{"formula": "beta-NaLiSO₄", "sg": "P31c, trigonal", "xc": "DFT-HSE06", "electronic permittivity": 2.21, "refractive index": 1.49, "birefringence": 0.007, "reflectance below the gap": 0.038, "electronic polarisability [Å³ per formula unit]": 5.62, "lab value": "refractive index 1.495 (powder, at 589 nm, along c, grain immersion in white light)"}
{"formula": "MgSnO₃", "sg": "I4/mcm, tetragonal", "xc": "DFT-HSE06", "electronic permittivity": 3.64, "refractive index": 1.91, "birefringence": 0.011, "reflectance below the gap": 0.097, "electronic polarisability [Å³ per formula unit]": 6.58}